## LiSr2CuH6 (space group No. 225)
r2SCAN+rVV10 results
net moment: 0.00 μB/atom

## LiSrFe4P4 (space group No. 123)
PBEsol results
volume: 14.1 Å³/atom

## HfSeS (space group No. 160), temperature: 300
r2SCAN+D4 results
lattice thermal conductivity in its best direction at 300 K by the Boltzmann equation in r2SCAN: 14.85 W/(m K)
lattice thermal conductivity in r2SCAN with dispersion forces at 300 K in the worst direction: 1.50 W/(m K)
ratio of the best direction's lattice thermal conductivity to the worst's at 300 K by the Boltzmann equation in r2SCAN: 9.89
mean lattice thermal conductivity with one isotope of each element at 300 K by the Boltzmann equation in r2SCAN: 10.47 W/(m K)
mean width of the phonons, as a share of their frequency, at 300 K by the Boltzmann equation in r2SCAN: 3.0 %
free path beyond which half of the heat is carried at 300 K by the Boltzmann equation in r2SCAN: 75.2 nm

## Co2P (dicobalt phosphide) (space group No. 225)
a learned potential, which relaxed it where DFT didn't results
volume, as a learned potential alone relaxes it: 11.30 Å³ per atom
formation energy, as a learned potential alone relaxes it: -0.549 eV per atom
energy above rivals, as a learned potential alone relaxes it: -66 meV per atom

## ThIr3 (space group Pm-3m)
r²SCAN results
phonon-limited resistivity at 300 K: 8.5 μΩ cm

## CaTa4O11 (space group No. 182), (11-20) facet
r²SCAN results
ionization energy: 7.40 eV

## Y5Ru2 (space group No. 15)
PBE results
density: 5.87 g/cm³
energy above competing phases: -7 meV/atom
cohesive energy: 5.25 eV/atom
states at Fermi level: 0.82 per eV per atom

## YAgMgS3 (space group No. 156), gap: HSE06, wavelength: 589, thickness: 500
an independent-particle absorption spectrum (PBEsol, shifted to HSE06's gap) results
computed height of the onset of absorption above the band gap: 0.50 eV
refractive index at 589 nm: 2.56
birefringence at 589 nm: 0.018

## Na3NbO4 (trisodium niobate) (space group No. 31)
r²SCAN results
energy above competing phases: 45 meV/atom

## ZrSiO (space group No. 129)
r²SCAN results
least plasma energy over polarisations: 1.06 eV
share of sunlight that a flat surface absorbs: 51 %
plasmonic quality −ε1/ε2 at 633 nm: 0.00
reflectance at 633 nm: 38 %

## gamma-palladium dichloride (space group No. 14)
r2SCAN+rVV10 results
hole mass in the heaviest direction: 2.61 mₑ
holes' distance to the next band at their edge: 0.58 eV
electrons' least distance to the next band, among the states near their edge: 0.13 eV
holes' least distance to the next band, among the states near their edge: 0.50 eV
greatest mass of either carrier in any direction: 2.61 mₑ
greater of the two carriers' density-of-states masses: 1.66 mₑ

## LaTaON2 (space group Pm)
r²SCAN results
energy of formation: -2.20 eV/atom

## CdSnF6 (space group No. 148)
r2SCAN, of the electrons alone, at long wavelengths results
refractive index: 1.484
birefringence: 0.018

## Cu3SbSe4 (space group I-42m)
HSE06 results
computed band gap: 0.00 eV
expt.: band gap 0.31 eV (300 K, reported gaps scatter widely, probably defects, absorption)

## RbC8 (space group Pmmm)
r²SCAN results
density: 2.50 g/cm³
cohesive energy: 6.90 eV/atom
states at Fermi level: 0.253 per eV per atom

## BaMg2Bi2 (space group No. 164)
r²SCAN results
density: 5.84 g/cm³
energy above competing phases: -101 meV/atom
cohesive energy: 2.80 eV/atom
expt.: density 5.95 g/cm³ (Al2CaSi2 type, X-ray density)

## Li6UO6 (hexalithium uranate) (space group No. 166)
r²SCAN results
density: 4.20 g/cm³
energy above competing phases: -25 meV/atom
cohesive energy: 5.03 eV/atom

## L21 Co2FeAl
r²SCAN results
largest atomic moment: 2.93 μB
magnetisation: 1.29 T
size of the spin polarisation at Fermi level: 64 %
expt.: saturation magnetisation 1.23 T (bulk); CoFe0.5Al0.5 (Pm-3m): ordered moment 2.68 μB (film, 10 nm, for Fe, 300 K, XMCD sum rules)

## hexagonal lithium iodate
r2SCAN+D4 results
net moment: 0.00 μB/atom

## B2 thallous bromide
r²SCAN results
net moment: 0.00 μB/atom

## GaSnO(BO3) (space group No. 1)
HSE06 results
computed least direct gap: 3.92 eV

## ScSBr (space group No. 59), gap: G0W0, wavelength: 589, thickness: 500
G0W0@r2SCAN results
computed band gap by G0W0 to which the spectrum is moved: 3.90 eV

## ScMgZr2 (space group No. 225)
r²SCAN results
volume: 22.7 Å³/atom

## hexagonal delafossite copper scandium oxide
r2SCAN+rVV10 results
asymmetry η of the gradient at Sc: 0.00
quadrupole coupling of ⁴⁵Sc: 19.99 MHz